Computed values

## LaLuAl<sub>2</sub>O<sub>6</sub> [#121]
SevenNet-l3i5 (machine-learned potential) results
remark: without LO-TO splitting
ω<sub>max</sub>(Γ): 726 cm-1

## ScLuO<sub>3</sub> [#164]
SevenNet-0 (machine-learned potential) results
remark: without LO-TO splitting
ω<sub>max</sub>(Γ): 575 cm-1

## NbW<sub>3</sub> [#225]
r²SCAN results
remark: without LO-TO splitting
ω<sub>max</sub>(Γ): 248 cm-1

## ordered Ge<sub>0.625</sub>Si<sub>0.375</sub> [#156], under uniaxial strain of -1.2% in the [0001] direction
Tersoff (force field) results
remark: without LO-TO splitting
ω<sub>max</sub>(Γ): 503 cm-1

## Sc<sub>2</sub>CS [#160]
LDA results
remark: doubtful; without LO-TO splitting
ω<sub>max</sub>(Γ): 668 cm-1

## sodium lutetium sulfide [#166], shear strain of +3.6% between the [1-100] and [11-20] directions
PBE results
remark: without LO-TO splitting
ω<sub>max</sub>(Γ): 279 cm-1

## W<sub>2</sub>Mo [#164], +3% biaxial strain in (0001), no Poisson relaxation
EAM (force field) results
remark: without LO-TO splitting
ω<sub>max</sub>(Γ): 216 cm-1

## HfTiO4 [Pmc21], +1.5% biaxial strain in the (100) plane
PBEsol results
remark: without LO-TO splitting
ω<sub>max</sub>(Γ): 948 cm-1

## Ag<sub>3</sub>Cu<sub>2</sub>NiAl<sub>2</sub> [#38]
PET-OMat-S (machine-learned potential) results
remark: without LO-TO splitting
ω<sub>max</sub>(Γ): 270 cm-1

## MgHgNF [#156]
SevenNet-0 (machine-learned potential) results
remark: without LO-TO splitting
ω<sub>max</sub>(Γ): 545 cm-1

## zirconium(IV) selenide [#122]
MACE-MPA-0 (machine-learned potential) results
remark: without LO-TO splitting
ω<sub>max</sub>(Γ): 221 cm-1

## CsCl-type SiRu [Pm-3m]
PET-OMat-S (machine-learned potential) results
remark: without LO-TO splitting
ω<sub>max</sub>(Γ): 230 cm-1

## AlCu [#166], under uniaxial strain of +2.4% in the [0001] direction
PET-OMat-S (machine-learned potential) results
remark: without LO-TO splitting
ω<sub>max</sub>(Γ): 269 cm-1

## In<sub>2</sub>GaPSb<sub>2</sub> [#12]
PET-MAD-S 1.6 (machine-learned potential) results
remark: without LO-TO splitting
ω<sub>max</sub>(Γ): 465 cm-1

## cubic lanthanum dihydride
PBEsol results
remark: without LO-TO splitting
ω<sub>max</sub>(Γ): 965 cm-1

## SrCaHf<sub>2</sub>O<sub>6</sub> [#123]
SevenNet-l3i5 (machine-learned potential) results
remark: without LO-TO splitting
ω<sub>max</sub>(Γ): 827 cm-1

## chalcopyrite CuInSe2 [I-42d], -3% uniaxial strain along [001]
PBE results
remark: without LO-TO splitting
ω<sub>max</sub>(Γ): 197 cm-1
observed: unstrained CuInSe2 (I-42d): highest zone-centre phonon 212 cm⁻¹ (unpolarised far-infrared reflectivity)

## KTlCl<sub>2</sub> [#164], fixed KTlBr<sub>2</sub> cell
PBEsol results
remark: without LO-TO splitting
ω<sub>max</sub>(Γ): 132 cm-1

## ordered Sn<sub>0.25</sub>Si<sub>0.75</sub> [#115], ε<sub>biax</sub> = +1.5% in the (001) plane
GFN1-xTB (tight binding) results
remark: without LO-TO splitting
ω<sub>max</sub>(Γ): 443 cm-1

## LaPbAlNbO<sub>6</sub> [#216]
MACE-MPA-0 (machine-learned potential) results
remark: without LO-TO splitting
ω<sub>max</sub>(Γ): 733 cm-1

## In<sub>3</sub>PAs<sub>2</sub> [#25], +2% biaxial strain in (001), no Poisson relaxation
GFN1-xTB (tight binding) results
remark: without LO-TO splitting
ω<sub>max</sub>(Γ): 315 cm-1

## MgZn<sub>2</sub>Se<sub>3</sub> [#156]
PBEsol results
remark: without LO-TO splitting
ω<sub>max</sub>(Γ): 309 cm-1

## CdZnGe<sub>2</sub>O<sub>6</sub> [#146]
SevenNet-l3i5 (machine-learned potential) results
remark: without LO-TO splitting
ω<sub>max</sub>(Γ): 648 cm-1

## NbMoS<sub>2</sub>Se<sub>2</sub> [#187]
GFN1-xTB (tight binding) results
remark: without LO-TO splitting
ω<sub>max</sub>(Γ): 380 cm-1